DFT-PBE predicts that Se₄SnTa (P2/m) has a DOS within ~0.2 eV of EF of 0.415 states/eV per atom.

MACE-MPA-0 (machine-learned potential) gives cubic SZn an average volume per atom of 20.2 Å³ per atom. As measured, it has a volume of 19.84 Å³/atom (diffraction).

r2SCAN+rVV10 predicts that AlBa₂O₆Ta (Fm3̄m) has an average volume per atom of 12.6 Å³ per atom.

DFT-PBEsol gives CdHgS₂ (P4̄m2) (-1% strain applied along the [110] axis) (remark: without LO-TO splitting) an ω_max(Γ) of 280 1/cm.